Computed values

Within r²SCANh, BaPbTi2O6 in Amm2 is found to have a computed widest gap near the Fermi level of 2.921 eV and a computed gap between filled and empty levels of 2.921 eV. The Te_S defect (site 1 of 3) in HfSn₃S₄Se₄ in P1, #1 (1 of 12 replaced) was studied in HSE06+D3(BJ), where its computed widest gap near the Fermi level equals 0.867 eV and its computed gap between filled and empty levels equals 0.867 eV. Within r²SCAN+rVV10, MgPb₃Se₂Te₂ in R3m, #160 is found to have a computed widest gap near the Fermi level of 0.760 eV and a computed gap between filled and empty levels of 0.760 eV. Within DFT-HSE06, a two-dimensional (2D) nanosheet of WSTe is found to have a computed widest gap near the Fermi level of 1.700 eV and a computed gap between filled and empty levels of 1.700 eV. Within HISS, kotoite-type Co₃B₂O₆ (remark: not the ground state) is found to have a computed widest gap near the Fermi level of 5.010 eV, a computed gap between filled and empty levels of 5.010 eV and a largest spin moment on one atom of 2.731 μB. Within mBEEF, a neutral S-on-Se antisite (site 2 of 3) in Hf3ZrS5Se3 in P3m1 (36-atom cell) is found to have a computed widest gap near the Fermi level of 0.571 eV and a computed gap between filled and empty levels of 0.571 eV. Within DFT (LDA), the neutral Ge_Si defect (site 1 of 2) in Ge₃Si₂ in I4̄m2, #119 (30-atom supercell) is found to have a computed widest gap near the Fermi level of 0.445 eV and a computed gap between filled and empty levels of 0.445 eV. When Si0.4Ge0.6 (alloy, amorphous) is measured, the optical gap is 1.41 eV (film, hydrogenated alloy). Within DFT-r2SCAN, vacancy-ordered double perovskite Cs2TeCl6 in Fm-3m is found to have a computed widest gap near the Fermi level of 2.895 eV and a computed gap between filled and empty levels of 2.895 eV. Measurements on it find an optical gap of 2.51 eV (powder, optical absorption edge). Within DFT-PBEsol, the P_Se defect in Cs₂CaSe₂ in C2/c, #15 (1 of 12 replaced) (remark: doubtful) is found to have a computed widest gap near the Fermi level of 1.525 eV. The Er_Ti defect (6-fold site) in titanium dioxide(B) in C2/m, #12 (1 of 12 replaced) was studied in r²SCAN0 (remark: doubtful), where its computed widest gap near the Fermi level equals 3.286 eV. Experiment gives TiO2 (TiO2 (B), C2/m) a band gap of 3.0 eV (n-type). 24R-silicon carbide in R3m, #160 was studied in HSE12s, where its computed widest gap near the Fermi level equals 2.641 eV and its computed gap between filled and empty levels equals 2.641 eV. Experimentally, SiC (R3m) has a band gap of 2.73 eV (24R, 8 K, exciton energy gap). The Cl_O defect (next to 1 Hf and 2 Sn) in HfSnO₄ in Pmmm, #47 (3.12% Cl doping) was studied in DFT-HSE06, where its computed widest gap near the Fermi level equals 3.308 eV and its computed gap between filled and empty levels equals 0.000 eV.